Computed values

## CsMoSO6 (P312)
mBEEF results
maximum local spin moment: 0.824 Bohr magnetons

## BaCo2Cl6 (P-31m, no. 162)
PBEsol results
maximum local spin moment: 2.397 Bohr magnetons

## BaCu3O4 (Cmmm, no. 65), +0.75% [001] uniaxial strain
HSE06 results
remark: doubtful
maximum local spin moment: 0.647 Bohr magnetons

## MnSn2O2Cl2 (C2/m), spins up-up-down
B3LYP results
maximum local spin moment: 4.507 Bohr magnetons
energy relative to the solution from a ferromagnetic initial guess: -9.552 meV per Mn atom

## C14H24N2NiO15P4 (C2/c), at 1.5 GPa
rVV10 results
maximum local spin moment: 1.588 Bohr magnetons

## CaV2O4 (Fd-3m, no. 227)
SCAN results
maximum local spin moment: 1.850 Bohr magnetons
measured: CaV2O4 (antiferromagnetic low-temperature phase, P21/c): ordered moment = 1.06 μB (for V, neutron powder diffraction)

## WTi2O6 (P-31m, no. 162)
HSE06 results
maximum local spin moment: 1.195 Bohr magnetons

## TiCl3 (titanium(III) chloride), two-dimensional (2D) nanosheet, +1% uniaxial strain along the shortest lattice vector
PBEsol results
maximum local spin moment: 0.000 Bohr magnetons

## H4Pb2CuO4I2 (P4mm, no. 99)
SCAN results
maximum local spin moment: 0.681 Bohr magnetons

## NbVI6 (P-31m, no. 162)
MS0 results
maximum local spin moment: 2.455 Bohr magnetons

## Sr2FeTaO6 (P4/mmm), +2% biaxial strain in the (001) plane
rev-vdW-DF2+U results
maximum local spin moment: 4.294 Bohr magnetons

## GdAuOS (Cmme, no. 67)
r2SCAN results
maximum local spin moment: 6.754 Bohr magnetons